Calculated properties

When Al2CO (P-6m2) (at 6 GPa) is calculated with SevenNet-0+D3(BJ) (machine-learned potential), the average volume per atom is 10.1 A^3/atom. We ran DFT-LDA on Pt (Fm-3m) and found that its average volume per atom is 14.7 A^3/atom. In experiments on it, the volume is 15.08 Å³/atom (diffraction). We ran PET-MAD-S 1.6 (machine-learned potential) on Al4PN3 (P-43m) and found that its wavenumber of the lowest-lying optical phonon at the Brillouin zone centre (negative if imaginary) is 269.3 cm⁻¹. We ran DFT (PBE) on La₅Sn₃ (P6₃/mcm, hexagonal) and found that its N(E) within ~0.4 eV of E_F is 1.143 states/eV per atom. We ran DFT (r2SCAN) on CdMnSSe (R3m, rhombohedral) (remark: not the ground state) and found that its largest atomic spin magnetic moment is 4.356 μB. We ran DFT (PBEsol) on Y2ZrO5 (Pnma) (+3% uniaxial strain along [001], other dimensions held) and found that its electron band mass is 0.55 m₀. We ran rev-vdW-DF2 on InGaSe₂ (P3m1, trigonal) and found that its heat of formation is -0.50 eV atom⁻¹. We ran DFT (PBEsol) on Ba₂ZrHfO₆ (P4/mmm, tetragonal) and found that its wavenumber of the lowest-lying optical phonon at the Brillouin zone centre (negative if imaginary) is 80.19 cm⁻¹, its mean high-frequency relative permittivity is 4.828, its direction-averaged n(0) is 2.197 and its birefringence (n_e − n_o) is -0.001. We ran LAK on CsRbPt₃S₄ (Cmcm, orthorhombic) (remark: doubtful: it includes the strain energy of another functional's geometry) and found that its E − E(Fmm2 ordering) is 0.247 meV atom⁻¹. When InSc₅N₆ (Cm, monoclinic) is calculated with rSCAN, the electron band mass is 0.56 m₀. When W₂Nb₂Se₇Te (Pm, monoclinic) (-3% equibiaxial strain in (001)) is calculated with r²SCAN+D3(BJ), the strain energy E_s is 27.97 meV atom⁻¹ and the mean in-plane normal stress in the tension-positive convention is -6.362 GPa. When YNbSe4 (P-4m2) is calculated with DFT (PBE) (remark: doubtful), the N(E) within ~0.2 eV of E_F is 0.237 states/eV per atom.